First-principles data

We ran MACE-MPA-0 (machine-learned potential) on Nb6InGa in Pm-3 and found that its ΔH_f is -0.09 eV/atom.
When 8H-SiC (-3% uniaxial strain along [0001]) is calculated with GFN1-xTB (tight binding), the average electron effective mass is 0.54 m0. When unstrained SiC (phase not stated) is measured, the electron mass is 0.6 m_e.
When CdSn₅O₆ in Cm, No. 8 (+1.5% uniaxial strain along [100], other dimensions held) is calculated with PBE+D3(BJ), the calculated minimum direct energy gap is 1.270 eV.
When ZrWSi4 in C2/m is calculated with PET-MAD-S 1.6 (machine-learned potential), the average volume per atom is 15.1 Å^3/atom.
We ran revPBE on ZnZrH6 in R-3m (remark: doubtful) and found that its density of states N(E) averaged over approximately E_F ± 0.2 eV is 0.051 states/eV per atom.
We ran PBEsol on PtAl₂ in P4/mmm, No. 123 and found that its average volume per atom is 17.3 Å^3/atom. Measurements on PtAl2 (Fm-3m) find a volume of 17.20 Å³/atom (diffraction).
We ran PBEsol on YScO3 in P63/mmc and found that its average volume per atom is 13.3 Å^3/atom.
We ran LDA on wurtzite HgSe in P6₃mc, No. 186 and found that its average volume per atom is 28.2 Å^3/atom. As measured, HgSe (F-43m) has a volume of 27.98 Å³/atom (diffraction).
When Y2Sc3In2N7 in R3m is calculated with PET-OMat-S+D3(BJ) (machine-learned potential) (remark: without LO-TO splitting), the highest-frequency Γ mode without LO–TO splitting is 607 cm-1.
When Pb6S5Se in P-3m1 (+2.4% biaxial strain in the (0001) plane) is calculated with PBE, the ΔE vs. the undeformed cell is 7.362 meV per atom and the average of the two in-plane principal stresses (tension taken as positive) is 1.765 GPa.
When Nb₄AsP₃ in P1, No. 1 is calculated with PET-MAD-S 1.6 (machine-learned potential), the average volume per atom is 16.4 Å^3/atom.
We ran r2SCAN on YAlO₃ in R3̄c, No. 167 (+2.25% biaxial strain in the (0001) plane) and found that its average volume per atom is 10.4 Å^3/atom. In experiments on unstrained YAlO3 (P63/mmc), the volume is 12.34 Å³/atom (diffraction).
We ran PBE+U on YAgCr2O6 in Pmn21 and found that its ΔH_f is -2.22 eV/atom.
We ran PET-OMat-S (machine-learned potential) on NaCrP₂S₇ in C2, No. 5 (+1.2% biaxial strain in the (001) plane) and found that its average volume per atom is 25.8 Å^3/atom.
We ran WC on ScInAl₂O₆ in R3, No. 146 (-4.5% uniaxial strain along [0001]) and found that its average electron effective mass is 0.40 m0.
We ran PBEsol on CaF2-type NiSi₂ (+1% biaxial strain in the (110) plane) and found that its density is 4.822 g/cm³, its average nearest-neighbor distance is 2.335 angstrom, its shortest Ni–X distance (X in the first shell) is 2.335 angstrom, its distance from nickel to the furthest atom in its first coordination sphere is 2.349 angstrom and its (110) out-of-plane strain is -0.925 %. When unstrained NiSi2 (C1 (CaF2 type), Fm-3m) is measured, the density is 4.84 g/cm³.
We ran PBE+rVV10L on VPt2Se6 in C2/m and found that its density of states N(E) averaged over approximately E_F ± 0.2 eV is 0.461 states/eV per atom, its spin polarization around the Fermi energy is 65.59 % and its largest local magnetic moment (spin contribution) is 1.463 Bohr magnetons.
We ran LDA on Cd3ZnS3Se in Pm and found that its hole conductivity effective mass (directional harmonic mean) is 0.331 m0.
We ran PBEsol on L12 Pd₃Fe (+1.2% biaxial strain in the (001) plane) and found that its average volume per atom is 14.1 Å^3/atom.
We ran PBEsol on HgLu₂O₄ in I4/mmm, No. 139 and found that its ΔH_f is -1.80 eV/atom.
When Ga2AlN2Sb in P3m1 is calculated with LDA (remark: without LO-TO splitting), the highest-frequency Γ mode without LO–TO splitting is 666 cm-1.
We ran r2SCAN on Lu₂Pd₂Sn in P4/mbm, No. 127 and found that its ΔH_f is -0.95 eV/atom.
When PdCd3 in Pm-3m is calculated with PBEsol, the calculated band-gap energy is 0.00 eV.
When SnGe₃ in P3m1, No. 156 (+1.2% uniaxial strain along [0001]) is calculated with PET-OMAD-S (machine-learned potential), the ΔE vs. the undeformed cell is 1.140 meV per atom and the σ_uniaxial (tensile > 0) is 1.157 GPa.
When Co9Pd in Amm2 is calculated with PET-OMat-S (machine-learned potential), the Hill shear modulus is 85.27 GPa, the Young's modulus (Voigt–Reuss–Hill average) is 216.9 GPa, the Poisson's ratio (Hill) is 0.272, the polycrystalline P-wave velocity is 5.398 km/s, the v_t (polycrystal) is 3.021 km/s and the Debye temperature (elastic) is 445.9 K.
When O2-LiCoO₂ in P6₃mc, No. 186 is calculated with GW (G0W0@PBE), the calculated minimum direct energy gap is 2.108 eV.
When Na₂TaNbO₆ in R3̄, No. 148 (-3% uniaxial strain along [0001], other dimensions held) is calculated with PBE (remark: doubtful), the hole conductivity effective mass (directional harmonic mean) is 3.438 m0.
We ran vdW-DF on PdIrSi in P6̄2m, No. 189 (remark: doubtful: it includes the strain energy of another functional's geometry) and found that its ΔH_f is -0.33 eV/atom.
We ran CHGNet 0.3.0 (machine-learned potential) on stannite Cu₂ZnSnS₄ (-0.8% biaxial strain in the (001) plane) and found that its ΔE vs. the undeformed cell is 0.281 meV per atom and its average of the two in-plane principal stresses (tension taken as positive) is -0.235 GPa.
When B20 NiSi is calculated with MACE-MPA-0 (machine-learned potential), the polycrystalline P-wave velocity is 6.544 km/s, the v_t (polycrystal) is 3.187 km/s and the Debye temperature (elastic) is 476.4 K. In experiments on NiSi (Pnma), the Debye temperature is 497 K (single crystal, calorimetric, T^3 term of the low-temperature specific heat).
We ran GFN1-xTB (tight binding) on rocksalt InN in Fm3̄m, No. 225 (-2.25% biaxial strain in the (001) plane) and found that its lowest q = 0 optical phonon frequency ν_opt (minus sign if imaginary) is 218.2 cm-1.
We ran r2SCAN on a sheet of NbWS4 (-1.5% biaxial strain in its plane) and found that its calculated band-gap energy is 0.00 eV.